DFT-HSE06 gives MoWTe4 [P-6m2] a calculated band gap Eg of 1.1 eV.

HSE06+D3(BJ) predicts that Ga4PAs3 [Cm] has a calculated band gap Eg of 1.4 eV. In experiments on Ga4PAs3 (alloy, F-43m), the band gap is 1.72 eV (film, photoluminescence).

DFT-HSE06 predicts that LaYSc2O6 [P-3m1] (+3% biaxial strain in the (10-10) plane) has a calculated band gap Eg of 4.8 eV.

DFT-HSE06 predicts that ScCu2AlO4 [P-3m1] has a calculated band gap Eg of 3.3 eV.

HSE03 predicts that Ti3AlN [Pm-3m] (-0.75% biaxial strain in the (001) plane) has a calculated band gap Eg of 0.0 eV.

GW (G0W0@PBE) gives BN [P63/mmc] (-1% biaxial strain in the (0001) plane) a calculated band gap Eg of 5.4 eV. In experiments on unstrained BN (hexagonal, P63/mmc), the band gap is 5.97 eV (bulk).

revPBE predicts that SrZrN2 [R-3m] has a calculated band gap Eg of 0.3 eV.

DFT-PBE predicts that Sr2TiGeO6 [Fm-3m] has a calculated band gap Eg of 2.7 eV.

GW (G0W0@PBE) predicts that ZrTiO4 (zirconium titanate) [Pc] (-3.6% biaxial strain in the (010) plane) has a calculated band gap Eg of 4.3 eV. Experiment gives unstrained ZrTiO4 (alloy, Pbcn) a band gap of 3.65 eV (diffuse reflectance at room temperature).

DFT-PBE gives La2TiVS6 [Fm-3m] a calculated band gap Eg of 0.0 eV.

HSE06@PBE gives rutile tin dioxide a calculated band gap Eg of 2.3 eV. As measured, SnO2 (P42/mnm) has a band gap of 3.62 eV (rutile, 298 K).

HSE06@PBE predicts that RuIn3 [P4_2/mnm] (+3% uniaxial strain along [110], other dimensions held) has a calculated band gap Eg of 0.6 eV.

rVV10 gives KYSn2O6 [P4/mmm] a calculated band gap Eg of 1.2 eV.

GW (G0W0@PBE) predicts that MgS (magnesium sulfide) [Fm-3m] (on the lattice of MgSe) has a calculated band gap Eg of 3.8 eV.

WC predicts that Hf2Zn [I4/mmm] has a calculated band gap Eg of 0.0 eV.

HSEsol predicts that BaAg2S2 [P-3m1] has a calculated band gap Eg of 1.9 eV.

LDA (VWN) predicts that InAlN2 [P3m1] has a calculated band gap Eg of 0.9 eV. In experiments on Al0.5In0.5N (alloy, wurtzite, P63mc), the optical gap is 2.56 eV (film, sputtered on sapphire, degenerate n-type 10^20-10^21 cm-3, Burstein-Moss shifted).

GW (G0W0@LDA) predicts that wurtzite ZnO [P63mc] has a calculated band gap Eg of 2.4 eV. As measured, ZnO (P63mc) has a band gap of 3.3 eV (hexagonal).

HSE06@PBE predicts that InAl5N6 [Cm] (+2.4% biaxial strain in the (100) plane) has a calculated band gap Eg of 3.8 eV.

DFT-r2SCAN predicts that willemite-II Si3N4 [I-43d] has a calculated band gap Eg of 4.7 eV. In experiments on Si3N4 (amorphous), the band gap is 5.0 eV (stoichiometric).

DFT (LDA) predicts that Zr2VN3 [P-3m1] (remark: doubtful) has a calculated band gap Eg of 0.0 eV.

PBE+D2 gives In2GaAlS6 [R3] a calculated band gap Eg of 0.7 eV.

r²SCANh+D4+SOC predicts that rock-salt CaO [Fm-3m] has a calculated band gap Eg of 5.1 eV. Experiment gives it a band gap of 6.9 eV (rocksalt).

DFT-PBEsol gives PtPdGeSi [Pm] (at 7.5 GPa) a calculated band gap Eg of 0.0 eV.

GW (G0W0@PBE) gives CaF2 [Fm-3m] a calculated band gap Eg of 10.6 eV. As measured, CaF2 (Fm-3m) has a band gap of 12.0 eV (approximate value).

DFT-PBEsol predicts that Ti2CN [R-3m] (+3% biaxial strain in the (0001) plane) has a calculated band gap Eg of 0.0 eV.

DFT-HSE06 gives a sheet of TiSn2Se6 (remark: doubtful: the result may owe much to the strain of another method's geometry) a calculated band gap Eg of 0.4 eV.

DFT (LDA) gives CdHgZnS3 [P3m1] a calculated band gap Eg of 0.3 eV.

DFT-r2SCAN predicts that Mo2Ga3 [P4/m] (on the lattice of Ta2Ga3) has a calculated band gap Eg of 0.0 eV.

PBE+D3(BJ) predicts that In2GaAlO6 [R3] has a calculated band gap Eg of 1.9 eV.

PBE0@PBE gives RbLaAsCl [R3m] (on the lattice of CsLaAsCl) a calculated band gap Eg of 3.4 eV.

GW (G0W0@PBE) predicts that TiRuTe [F-43m] has a calculated band gap Eg of 1.1 eV.